At the rVV10 level, Tl$_{2}$Hg$_{3}$S$_{4}$ (C2/c, #15) shows a ΔH$_{f}$ of -0.23 eV/atom.
In the lab, Sm2O3 (C2/m) shows a formation enthalpy of -1823.6 kJ/mol, or -3.7801 eV/atom (monoclinic, 298 K). According to revPBE, B-type samaria has a ΔH$_{f}$ of -3.23 eV/atom.
Experiment gives CuWO4 (P-1) a bulk modulus of 139 GPa (triclinic cuproscheelite, high-pressure powder x-ray diffraction). According to vdW-DF2, triclinic copper(II) tungstate has a bulk modulus B of 86 GPa.
Experimentally, PbHfO3 (Pbam) has a band gap of 3.4 eV (perovskite, optical measurement). According to r2SCANh, orthorhombic lead hafnate (Pbam, #55) has a calculated min. direct gap of 3.91 eV.
According to HSE06+D3, Ba3Sr2Ti5O15 (C2/m) has a ΔH$_{f}$ of -3.36 eV/atom.
In the lab, KO2 (I4/mmm) shows a = 4.033, c = 6.699 Å (X-ray diffraction). According to r²SCAN, tetragonal KO2 (I4/mmm) has an a-axis length of 3.896 Å and a unit cell dimension c of 6.724 Å.
As measured, CuV2S4 (Fd-3m) has a = 9.804 Å (spinel). According to PBE0, CuV$_{2}$S$_{4}$ (Fd-3m, #227) has an a-axis length of 9.921 Å.
According to SCAN, Li$_{3}$Al$_{2}$ (R-3m, #166) has a ΔH$_{f}$ of -0.20 eV/atom.
According to r2SCAN0, BaSn$_{5}$ (P6/mmm, #191) has a volume of 29.6 A^3/atom.
Experimentally, ZnGeN2 (Pna21) has a = 5.467, b = 6.446, c = 5.191 Å (powder XRD, on the paper's own axes). According to vdW-DF3-opt2, β-NaFeO2-type zinc germanium nitride has an a-axis length of 5.471 Å, a b lattice parameter of 6.444 Å and a unit cell dimension c of 5.217 Å.
In experiments on LaCuOSe (P4/nmm), the band gap is 2.8 eV (powder, diffuse reflectance absorption edge). According to HSEsol, LaCuOSe (lanthanum copper oxyselenide) (P4/nmm, #129) has a calculated min. direct gap of 2.65 eV.
At the G₀W₀@r2SCAN, plus r2SCAN's shift by spin-orbit coupling level, Bi$_{3}$(TeO$_{6}$)(BO$_{3}$) (P6$_{3}$, #173) (with r2SCAN cell and atomic positions) shows a calculated min. direct gap of 4.17 eV.
According to PBE+D3, FeSb$_{2}$O$_{4}$ (P4$_{2}$/mbc, #135) (remark: D3 may have made this false; the highest polar mode's) has a TO(Γ) frequency of 662 cm^-1.
According to HSEsol, β-disodium disulfide has a calculated min. direct gap of 2.33 eV.
As measured, NiAl (Pm-3m) has a volume of 11.96 Å³/atom (diffraction). According to vdW-DF3-opt2, B2 nickel monoaluminide has a volume of 11.9 A^3/atom.
At the HSE06+D3 level, perovskite YTiO$_{3}$ shows a second-order elastic constant C$_{33}$ of 300 GPa, a second-order elastic constant C$_{44}$ of 77.8 GPa and a second-order elastic constant C$_{66}$ of 100 GPa.
As measured, Tm2S3 (Ia-3) has a volume of 24.35 Å³/atom (diffraction). According to LAK, bixbyite-type thulium sesquisulfide has a volume of 25.0 A^3/atom.
As measured, Sr3Ti2O7 (I4/mmm) has a volume of 12.92 Å³/atom (diffraction). According to r²SCAN, Ruddlesden–Popper Sr$_{3}$Ti$_{2}$O$_{7}$ has a volume of 12.9 A^3/atom.
According to HSEsol, YNiAl (P-62m, #189) has a ΔH$_{f}$ of -0.64 eV/atom.
As measured, V3Ga (Pm-3n) has a Debye temperature of 310 K (0 K, calorimetric, argon-quenched from 1250 °C). At the r²SCAN level, A15 V3Ga (Pm-3n) shows a sound velocity, longitudinal of 5.84 km/s, a transverse sound velocity of 3.19 km/s and a Debye temperature of 439 K.
Experiment gives SbO2 (Pna21) a volume of 12.83 Å³/atom (diffraction). According to optB86b-vdW, SbO2 (Pna21) has a volume of 13.2 A^3/atom.
At the LDA level, rock-salt CrN (Fm-3m) shows a TO(Γ) frequency of 322 cm^-1.
In the lab, Cr2O3 (R-3c) shows a band gap of 3.3 eV (mostly optical). According to HSE, Cr2O3 (R-3c) (on the r2SCAN+U structure) has a calculated E$_{gap}$ of 4.52 eV.
At the rev-vdW-DF2 level, rock-salt lithium hydride shows a calculated E$_{gap}$ of 3.12 eV.
At the r2SCAN+D4 level, baghdadite (Ca$_{3}$ZrSi$_{2}$O$_{9}$) shows a ΔH$_{f}$ of -3.44 eV/atom.
As measured, ZrCo2 (Fd-3m) has a = 6.9 Å (C15). At the revPBE+D3 level, cubic Laves phase ZrCo$_{2}$ shows an a-axis length of 6.795 Å.
In the lab, CdSiAs2 (I-42d) shows a band gap of 1.55 eV (chalcopyrite, at Γ). According to vdW-DF-cx, chalcopyrite cadmium silicon arsenide has a calculated min. direct gap of 0.61 eV.
At the HSE06+D3 level, 6H-perovskite Ba$_{3}$ZnSb$_{2}$O$_{9}$ shows a high-frequency dielectric constant of 3.77.
At the vdW-DF3-opt2 level, trigonal cesium antimony chloride (P321, #150) shows a ΔH$_{f}$ of -1.62 eV/atom.
In the lab, GaP (F-43m) shows a band gap of 2.24 eV (sphalerite, 298 K). According to r2SCAN0, GaP (gallium(III) phosphide) has a calculated E$_{gap}$ of 3.05 eV.
At the rev-vdW-DF2 level, orthorhombic samarium chromite (remark: in its own antiferromagnetic order; 4f moments left out) shows a net spin moment of 0.00 μ_B/atom.
At the rev-vdW-DF2 level, Gd$_{3}$Ga$_{5}$O$_{12}$ (gadolinium gallium garnet) (Ia-3d, #230) shows a ΔH$_{f}$ of -2.66 eV/atom.